DFT results

We ran AM05 on Ba3 O9 Sr1 Ta2 (space group P-3m1) (biaxially strained by -2% in the (11-20) plane) and found that its computed minimum direct band gap is 3.405 eV.
We ran PBEsol on Al4 P1 Sb3 (space group P-4m2) (+3% shear deformation between [001] and [110]) and found that its computed minimum direct band gap is 0.656 eV.
As measured, BN (hexagonal layered, P63/mmc) has a smallest direct gap of 6.36 eV (film, 300 K, photocurrent excitation spectroscopy). We ran HSE06@PBE on w-BN and found that its computed minimum direct band gap is 9.936 eV.
When Mo1 Na2 O6 Ti1 (space group R3) (biaxially strained by +3% in the (0001) plane) is calculated with rSCAN, the computed minimum direct band gap is 2.358 eV.
We ran LAK on Cs2 N2 S1 Zn3 (space group P6/mmm) and found that its computed minimum direct band gap is 0.483 eV.
When La1 Na1 O6 Zr2 (space group Pmma) is calculated with AM05, the computed minimum direct band gap is 3.614 eV.
We ran B3LYP on Rb2AuCuO2 (space group C2/m) and found that its computed minimum direct band gap is 2.651 eV.
We ran LAK on Br3 Cs1 Mg1 (space group P6_3/mmc) and found that its computed minimum direct band gap is 5.086 eV.
When B1 C2 N1 (space group Pmm2) is calculated with GW (G0W0 from PBE), the computed minimum direct band gap is 3.313 eV.
When C2 Si1 Ti1 (space group P6_3mc) is calculated with HSE06, the computed minimum direct band gap is 1.895 eV.
When C3 Ge1 Si2 (space group P3m1) (lattice parameters set to PbSi2C3 values) is calculated with GW (G0W0 from PBE), the computed minimum direct band gap is 3.695 eV.
We ran PBE+D2 on Ge1 Si13 (space group R3m) (-3% strain applied along the [1-100] axis) and found that its computed minimum direct band gap is 1.292 eV.